Computed values

compound; space group; case; theory; remark; volume per atom [Å³ per atom]; experimental value
hexagonal RbZnAs; P6_3/mmc; -; DFT-HSE06; -; 29; -
orthorhombic TaNbRu2Ni4; Pmm2; -; MACE-MPA-0 (machine-learned potential); -; 13; -
Sr5N2SeS; Cm; -; DFT-r2SCAN; -; 26; -
tetragonal FeRhPdMn; I-4m2; pressurized to 6 GPa; DFT-PBEsol; -; 13; -
monoclinic MoW6; C2/m; -; PET-MAD-S 1.6 (machine-learned potential); -; 16; -
rhombohedral MnNi2Zn; R-3m; -; DFT-PBEsol; not the ground state; 12; -
hexagonal RbSc2TlSe4; P-6m2; -; rMS-RPBEl; -; 28; -
tetragonal Nb8V; I4/mmm; -0.8% [001] uniaxial strain; DFT-r2SCAN; -; 17; -
SiGe3; P-4m2; -; DFT-r2SCAN; -; 22; -
M-type LuTaO4; C2/c; +1% (100) biaxial strain; DFT-r2SCAN; -; 12; unstrained LuTaO4 (P2/c): volume 11.92 Å³/atom (diffraction)
cubic Co2MgSi; Fm-3m; -; DFT-HSE06; -; 11; -
trigonal TiPtS2Se2; P-3m1; -; SCAN+rVV10; -; 21; -